Q: What does r2SCAN give for Sn3GeSi10 in R3m?
A: The a-axis length is 4.027 angstrom, the cell parameter along the c axis is 69.28 angstrom, the mass density is 3.633 g/cm³ and the ⟨dNN⟩ is 2.400 angstrom.

Task: estimate the r2SCAN result for YRh2Zn3 in P6/mmm.
Answer: a-axis length 5.246 angstrom, cell parameter along the c axis 4.153 angstrom, mass density 8.236 g/cm³ and ⟨dNN⟩ 2.646 angstrom

Task: estimate the r2SCAN result for Nb3VO8 in Pmmm (-2.4% uniaxial deformation along [100]).
Answer: a-axis length 2.940 angstrom, b 6.789 angstrom, cell parameter along the c axis 6.867 angstrom, mass density 5.544 g/cm³, ⟨dNN⟩ 1.994 angstrom and shortest Nb–neighbor distance in the first coordination shell 1.982 angstrom

Q: What does PBEsol give for Ru3NiAl6 in Amm2?
A: The a-axis length is 4.316 angstrom, the b is 4.315 angstrom, the cell parameter along the c axis is 14.27 angstrom, the mass density is 6.549 g/cm³ and the ⟨dNN⟩ is 2.519 angstrom.

Task: estimate the r2SCAN result for Se in Pm-3m (under 1.5 GPa pressure).
Answer: a-axis length 2.796 angstrom, mass density 6.001 g/cm³, ⟨dNN⟩ 2.796 angstrom and average distance from the Se site to its 6 nearest neighbors 2.796 angstrom
In the lab, Se (hexagonal (metallic), P3121) at ambient pressure shows a density of 4.79 g/cm³.

Task: estimate the PBEsol result for Rh5Fe in P4/mmm (under 15 GPa pressure) (remark: not the ground state).
Answer: a-axis length 2.620 angstrom, cell parameter along the c axis 10.91 angstrom, mass density 12.64 g/cm³, ⟨dNN⟩ 2.567 angstrom, shortest Fe–neighbor distance in the first coordination shell 2.514 angstrom and longest Fe bond length in the first coordination shell 2.620 angstrom

Task: estimate the HSE06+D3 result for AsCl5 in C2/m (under 1 GPa pressure).
Answer: a-axis length 15.76 angstrom, b 7.858 angstrom, cell parameter along the c axis 8.925 angstrom, mass density 2.684 g/cm³, ⟨dNN⟩ 2.187 angstrom and shortest As–neighbor distance in the first coordination shell 2.078 angstrom

Q: What does HSE06+D3 give for Kr in Im-3m (under 1 GPa pressure)?
A: The a-axis length is 4.405 angstrom, the mass density is 3.255 g/cm³, the ⟨dNN⟩ is 3.815 angstrom, the shortest Kr–neighbor distance in the first coordination shell is 3.815 angstrom, the longest Kr bond length in the first coordination shell is 3.815 angstrom and the ΔV/V0 is -23.05 %.
Experimentally, Kr (solid, Fm-3m) at ambient pressure has a density of 2.8 g/cm³.

Task: estimate the r2SCAN result for MgAl2P2 in P6_3/mmc.
Answer: a-axis length 3.722 angstrom, cell parameter along the c axis 16.18 angstrom, mass density 2.400 g/cm³ and ⟨dNN⟩ 2.465 angstrom

Q: What does r2SCAN give for WAs2 in C2/m (-1.2% (100) biaxial strain)?
A: The a-axis length is 9.107 angstrom, the b is 3.311 angstrom, the cell parameter along the c axis is 7.621 angstrom, the mass density is 11.01 g/cm³, the ⟨dNN⟩ is 2.541 angstrom and the shortest As–neighbor distance in the first coordination shell is 2.442 angstrom.
In the lab, WAs2 (C2/m) shows a = 9.079, b = 3.318, c = 7.692 Å (on the paper's own axes).

Q: What does HSE06 give for Ga3Al4P6As in R3m (+1.2% (0001) biaxial strain)?
A: The a-axis length is 3.927 angstrom, the cell parameter along the c axis is 66.26 angstrom, the mass density is 3.254 g/cm³, the ⟨dNN⟩ is 2.375 angstrom, the shortest As–neighbor distance in the first coordination shell is 2.423 angstrom and the longest As bond length in the first coordination shell is 2.452 angstrom.

Q: What does HSE06 give for RuIn3 in P4_2/mnm (+3% (110) biaxial strain)?
A: The a-axis length is 7.051 angstrom, the cell parameter along the c axis is 7.483 angstrom, the mass density is 7.962 g/cm³, the ⟨dNN⟩ is 2.694 angstrom, the shortest Ru–neighbor distance in the first coordination shell is 2.616 angstrom and the longest Ru bond length in the first coordination shell is 3.178 angstrom.
Experiment gives unstrained RuIn3 (P42/mnm) a = 7.003, c = 7.247 Å (diffraction).

Q: What does HSE06 give for Cd2STe in R3m (ordered, space group R3m, 50% unlike pairs)?
A: The a-axis length is 4.396 angstrom, the cell parameter along the c axis is 43.31 angstrom, the mass density is 5.285 g/cm³ and the ⟨dNN⟩ is 2.626 angstrom.

Task: estimate the r2SCAN result for Cd5S2Se3 in I4/mmm.
Answer: a-axis length 3.967 angstrom, cell parameter along the c axis 27.96 angstrom, mass density 6.516 g/cm³, ⟨dNN⟩ 2.734 angstrom, shortest Cd–neighbor distance in the first coordination shell 2.662 angstrom and longest Cd bond length in the first coordination shell 2.900 angstrom

Task: estimate the PBEsol result for Ba2BiNbO6 in C2/m.
Answer: a-axis length 10.38 angstrom, b 6.002 angstrom, cell parameter along the c axis 6.084 angstrom, mass density 7.212 g/cm³, ⟨dNN⟩ 2.159 angstrom and conventional unit cell angle β 125.2 deg

Task: estimate the PBEsol result for FeCo2Ga4 in I4/mmm.
Answer: a-axis length 5.603 angstrom, mass density 8.410 g/cm³, ⟨dNN⟩ 2.439 angstrom, shortest Ga–neighbor distance in the first coordination shell 2.439 angstrom and longest Ga bond length in the first coordination shell 2.439 angstrom